With r2SCAN, we obtain for the (100) surface of YB4 (P4/mbm) (3.5 Å film) a DOS within ~0.2 eV of E_F of 0.296 states/eV per atom. Calculations on a monoclinic NiCu₄(1 0 0) slab (C2/m) (3.6 Å film) with LDA (remark: doubtful) yield a DOS within ~0.2 eV of E_F of 0.642 states/eV per atom. With LDA, we obtain for an ultrathin sheet of orthorhombic Pb₃SnO₄ (Pmm2) (1 layer) (remark: doubtful) an E_vac − E_CBM of 2.68 eV. With PBE, we obtain for the (100) surface of TiW2 (Fmmm) (4.8 Å film) a vacuum work function of 3.63 eV. Calculations on a neutral La interstitial in cubic BaMg₄La (F4̄3m) (24-atom cell) with PBE yield a DOS within ~0.4 eV of E_F of 0.834 states/eV per atom. Calculations on a tetragonal AgFeAs(0 0 1) slab (P4/nmm) (6.1 Å film) with PBE (remark: doubtful) yield a calculated band gap of 0.00 eV. Calculations on a neutral Ta-site vacancy (site 1 of 2) in rhombohedral ordered Ta₀.₇₅Nb₀.₂₅C (R3̄m) (32-atom cell) with PBE yield a mean outward displacement of first-shell atoms from the defect site of 0.045 Å and a largest displacement of a host atom of 0.086 Å. Calculations on a tetragonal WMoGeSi₃(1 1 0) slab (P4mm) (6.9 Å film) with PBE yield a vacuum work function of 4.31 eV. In experiments on YMnSi (P4/nmm), a = 3.97, c = 7.15 Å (powder). Calculations on tetragonal YMnSi (P4/nmm) with PBEsol yield an a-axis length of 3.881 Å, a lattice constant c of 7.066 Å, a density of 5.366 g/cc, a mean nearest-neighbour (NN) spacing of 2.567 Å and a minimum distance between any two atoms of 2.404 Å. With PBEsol, we obtain for substitutional S on the As site (site 3 of 3) in trigonal ordered GaAs₀.₅Sb₀.₅ (P3m1) (1 in 9) an a-axis length of 4.170 Å, a lattice constant c of 20.44 Å, a ⟨d_NN⟩ (dopant site, 4-fold coordination) of 2.519 Å and a relative change in mean atomic volume of 0.223 %. With PBEsol, we obtain for TaP (P-6m2) a DOS within ~0.2 eV of E_F of 0.148 states/eV per atom. Calculations on a neutral N-site vacancy (site 6 of 8) in monoclinic GeSi₂N₄ (Pm) (28-atom cell) with PBEsol (remark: doubtful) yield a total spin moment per cell of 0.403 Bohr magnetons and a largest single-site spin moment (m_max) of 0.053 Bohr magnetons. Calculations on tetragonal ThOs₂Si₂ (I4/mmm) with rVV10 yield a DOS within ~0.2 eV of E_F of 0.521 states/eV per atom. Calculations on an orthorhombic silver(I) sulfide(0 1 0) slab (Cmcm) (13.9 Å film) with HSE06@PBE yield a VBM depth below vacuum of 6.71 eV. When W2B (I4/mcm) is measured, the formation enthalpy is -65.3 kJ/mol (tetragonal C16 CuAl2-type, 298 K). With SevenNet-l3i5 (machine-learned potential), we obtain for tetragonal tungsten hemiboride (I4/mcm) a ΔH_f of -0.30 eV atom⁻¹. Calculations on a sheet of AlCl3 (C2/m) (1 layer) with r²SCAN+D3(BJ) yield an E_vac − E_CBM of 1.90 eV.